| Formula | Space group | System | measured | Method | Remark | Result |
|---|---|---|---|---|---|---|
| PbSnSeTe | R3m | (11-20) face, film 6.7 angstroms in thickness | - | PBE0@PBE | - | CBM depth below vacuum 3.61 eV |
| WZ InP | - | (11-20) face, film 8.3 angstroms in thickness | InP (P63mc): band gap = 1.42 eV (nanostructure, 300 K, photoluminescence) | HSE06@PBE | - | calculated smallest direct gap 2.124 eV |
| EuCd<sub>2</sub>As<sub>2</sub> | P-3m1 | - | - | GGA-PBEsol | doubtful | D(E) averaged from about 0.2 eV below to about 0.2 eV above E<sub>F</sub> 0.239 states/eV per atom; spin polarisation of the electronic states near the Fermi level 85.03 % |
| Sn<sub>2</sub>GeSi | R3m | (11-20) face, 4.2 Å film with H-terminated surfaces | - | GGA-PBEsol | - | ionization energy 4.98 eV |
| Hf2Ge | I4/mcm | neutral Ge vacancy, 24-atom cell | - | GGA-PBE | - | average outward displacement of the defect's nearest neighbors -0.023 angstrom; greatest distance moved by any host atom 0.050 angstrom |
| alpha-Sn | Fd-3m | (001) surface, 5.0 Å film, hydrogen-capped | - | revPBE | - | ionization energy 5.34 eV |
| TiTaSi4 | Amm2 | - | - | optB86b-vdW | - | calculated E<sub>g</sub> 0.00 eV |
| Bi<sub>2</sub>SeTe<sub>2</sub> | R3m | isolated sheet, 1 layer thick | bulk Bi2SeTe2 (R-3m): band gap = 0.3 eV | rev-vdW-DF2 | - | calculated E<sub>g</sub> 1.04 eV |
| Fe3Ni | - | (111) film, about 8 Å thick | - | GGA-PBE | - | D(E) averaged from about 0.2 eV below to about 0.2 eV above E<sub>F</sub> 1.146 states/eV per atom; spin polarisation of the electronic states near the Fermi level -53.72 %; maximum site-projected spin moment 2.691 μB |
| SnGeSi<sub>4</sub>O<sub>12</sub> | C2 | - | - | rigid-ion Morse (force field) | - | S-wave velocity of the polycrystalline material 2.704 km/s; elastic-constant Debye temperature T<sub>D</sub> 365.9 K |
| 2H delafossite AgCoO<sub>2</sub> | - | (11-20) face, film 7.1 angstroms in thickness | - | HSE | - | CBM depth below vacuum 3.89 eV |
| LaY<sub>3</sub>Se<sub>4</sub> | Pm-3m | - | - | r²SCAN | - | lattice constant a 5.857 angstrom |
| NiCuAl | P3m1 | Pt substituting for Ni, 1 in 9 | - | LDA (VWN) | - | D(E) averaged from about 0.4 eV below to about 0.4 eV above E<sub>F</sub> 0.579 states/eV per atom |
| Fe<sub>2</sub>PtPd | I4/mmm | (100) face, film 5.7 angstroms in thickness | - | PET-OMat-S (machine-learned potential) | - | surface energy σ 2.00 J/m^2 |
| RuIr | R-3m | - | - | rev-vdW-DF2 | doubtful: it includes the strain energy of another functional's geometry | formation enthalpy 0.00 eV per atom |
| Zn<sub>5</sub>S<sub>2</sub>Se<sub>3</sub> | I-4m2 | (100) face, film 6.0 angstroms in thickness | - | GGA-PBE | - | surface energy σ 0.37 J/m^2 |
| Al2AsN | P-4m2 | - | - | GGA-PBE | - | D(E) averaged from about 0.4 eV below to about 0.4 eV above E<sub>F</sub> 0.203 states/eV per atom |
| GeSiO<sub>4</sub> | P2<sub>1</sub>/c | (001) face, film 9.4 angstroms in thickness | - | MACE-MPA-0 (machine-learned potential) | - | surface energy σ 1.54 J/m^2 |
| WGeSi | Cmcm | Sn substituting for Si, 1 in 12 | - | GGA-PBE | - | D(E) averaged from about 0.4 eV below to about 0.4 eV above E<sub>F</sub> 0.215 states/eV per atom |
| fcc Ir | Fm-3m | - | - | PW91 | - | D(E) averaged from about 0.4 eV below to about 0.4 eV above E<sub>F</sub> 1.006 states/eV per atom |
| rock-salt KF | - | (110) face, film 15.0 angstroms in thickness | - | HSE06@PBE | - | CBM depth below vacuum 0.75 eV |
| HfScN<sub>2</sub> | P4/mmm | - | - | WC | - | D(E) averaged from about 0.4 eV below to about 0.4 eV above E<sub>F</sub> 0.203 states/eV per atom |
| rutile VO<sub>2</sub> | - | (100) face, film 9.2 angstroms in thickness | - | GGA-PBE | - | D(E) averaged from about 0.2 eV below to about 0.2 eV above E<sub>F</sub> 0.406 states/eV per atom; spin polarisation of the electronic states near the Fermi level 98.80 %; maximum site-projected spin moment 1.349 μB |
| HfN | P63/mmc | (11-20) surface, 9.4 Å film | - | GGA-PBEsol | - | surface energy σ 2.89 J/m^2 |